First-principles data

| crystal | symmetry | system | functional | result | measured |
|---|---|---|---|---|---|
| LiHg3 | P63/mmc | - | r2SCAN meta-GGA | a-axis lattice constant 6.458 Å; c lattice constant 4.783 Å; theoretical density 11.70 g cm⁻³; mean nearest-neighbour (NN) spacing 2.996 Å; smallest interatomic separation 2.996 Å | a = 6.25, c = 4.8 Å |
| Sb4SSe2Te3 | #8 | - | r²SCAN+D3(BJ) | a-axis lattice constant 20.06 Å; unit cell dimension b 4.132 Å; c lattice constant 7.159 Å; theoretical density 5.975 g cm⁻³; mean nearest-neighbour (NN) spacing 2.882 Å; lattice angle β of the conventional cell 97.06 deg | - |
| YInScAlO6 | #146 | point defect Si_{Al}, 1 out of 4 | r2SCAN meta-GGA | a-axis lattice constant 5.359 Å; c lattice constant 13.65 Å; average distance from the dopant site to its 6 nearest neighbors 1.826 Å; relative variation of the volume per atom -1.008 % | - |
| W2CTa | #166 | point defect In_{Ta}, 1 out of 7 | r2SCAN meta-GGA | a-axis lattice constant 3.036 Å; c lattice constant 21.13 Å; average distance from the dopant site to its 12 nearest neighbors 2.980 Å; relative variation of the volume per atom 0.100 % | - |
| Fe3CoNi2 | Pmmm | Zn substituting for Ni, 1 in 12 | DFT (PBE) | a-axis lattice constant 2.522 Å; unit cell dimension b 3.564 Å; c lattice constant 7.606 Å; average distance from the dopant site to its 12 nearest neighbors 2.558 Å; relative variation of the volume per atom 0.467 % | - |
| tungstenite (WS2) | #194 | +2% biaxial strain in the (0001) plane | PBE+D3(BJ) | a-axis lattice constant 3.217 Å; c lattice constant 12.05 Å | unstrained WS2 (2H, P63/mmc): a = 3.153, c = 12.323 Å (X-ray diffraction) |
| CoNiCu | #156 | point defect Fe_{Co}, doped with 25% iron | DFT (PBE) | a-axis lattice constant 2.509 Å; c lattice constant 6.227 Å; average distance from the dopant site to its 12 nearest neighbors 2.517 Å; relative variation of the volume per atom 0.794 % | - |
| tetragonal PtS | - | point defect As_{S}, 2.78% As doping, -0.75% biaxial strain in the (001) plane | DFT (PBEsol) | a-axis lattice constant 3.449 Å; c lattice constant 6.131 Å; average distance from the dopant site to its 4 nearest neighbors 2.365 Å; relative variation of the volume per atom 0.397 % | - |